DFT results

| Formula | Symmetry | Case | Method | Remark | Result | experimental value |
|---|---|---|---|---|---|---|
| Ag2CuSbS4 | #121 | - | WC | - | DOS near E_F (about ±0.2 eV) 0.089 states/eV per atom | - |
| CsPbI3 | Cmcm | on the lattice of TlPbI3 | GGA-PBEsol | doubtful | orientationally averaged effective hole mass (harmonic average) 0.382 mₑ | - |
| LaCoNb2O7Br | P4/mmm | -1.5% biaxial strain in the (001) plane | HSEsol | - | net magnetic moment μ 0.2 Bohr magnetons per atom | - |
| Ba3Ni2O6 | #139 | (100) in-plane biaxial strain of -2.4%, no out-of-plane cell relaxation | GGA-PBEsol | doubtful: two programs disagree under PBEsol | strain energy per atom 14.15 meV per atom | - |
| LiRhSe2 | #166 | - | HSE | - | calculated smallest direct gap 1.884 eV | - |
| Y5Ga3N8 | #21 | in the Sc5Ga3N8 lattice | DFT-LDA | doubtful | orientationally averaged effective hole mass (harmonic average) 0.412 mₑ | - |
| Ni5MgAs | P4/mmm | - | rMS-RPBEl | - | V/N 12 Å³/atom | - |
| ReSTe | #216 | - | r²SCAN | - | calculated smallest direct gap 0.779 eV | - |
| CsVCl6 | F-43m | - | HISS | - | v_t (polycrystal) 0.774 km/s; elastic Debye temperature θ_D 79.72 K | - |
| La2IrIn8 | #123 | uniaxial strain ε = -2% along [110] | r²SCAN | - | a 4.701 Å; c-axis lattice parameter 12.48 Å; theoretical density 8.362 g cm⁻³; nearest-neighbor distance averaged over all atoms 3.049 Å; shortest In–X distance (X in the first shell) 2.773 Å; distance from indium to the furthest atom in its first coordination sphere 3.383 Å | unstrained La2IrIn8 (P4/mmm): a = 4.706, c = 12.312 Å (293 K, diffraction) |
| Ta4CdC2As | P-6m2 | - | DFT-LDA | doubtful: it includes the strain energy of another functional's geometry | formation enthalpy -0.5 eV/atom | - |
| Ba2TiSTe2Se | #71 | in the Ba2ZrSTe2Se lattice | HSE | doubtful | calculated energy band gap 0.2 eV | - |
| Ga2In2B2AsSb5 | #25 | 4.5 GPa | PET-OMAD-S (machine-learned potential) | - | V/N 24 Å³/atom | - |
| Y4RuNi3 | #123 | - | r²SCAN | - | V/N 19 Å³/atom | - |
| C6F8O4 | #2 | 6 GPa | rVV10 | - | V/N 10 Å³/atom | - |
| Mo2VSe2Te4 | #156 | - | r2SCAN+rVV10 | - | largest local spin magnetic moment μ_spin 1.272 Bohr magnetons | - |